compound, space group, system, functional, V/N [A^3/atom], measured
strontium yttrium cobalt carbide (SrYCo4C4), F222, -, PBEsol, 11.3, -
Al3PAsSb, Cm, -, SevenNet-l3i5 (machine-learned potential), 24.8, -
indium gallium aluminum antimonide (In2Ga3AlSb6), Cm, -, r2SCAN, 31.1, -
lanthanum lutetium aluminum oxide (LaLuAl2O6), I-42m, at a pressure of 12 GPa, PBE, 10.0, -
L10 AuCu, P4/mmm, -, PET-OMat-S (machine-learned potential), 14.9, volume 14.39 Å³/atom (diffraction)
ordered Sn0.75Si0.25C, P-43m, (001)-plane biaxial strain: +0.5%, PET-OMat-S (machine-learned potential), 14.8, -
zinc hafnium tin oxide (Zn2HfSnO6), R3, -, SevenNet-l3i5+D3(BJ) (machine-learned potential), 11.6, -
Cu6TeSe5, P3m1, -2% biaxial strain in the (0001) plane, PET-MAD-S 1.6 (machine-learned potential), 19.9, -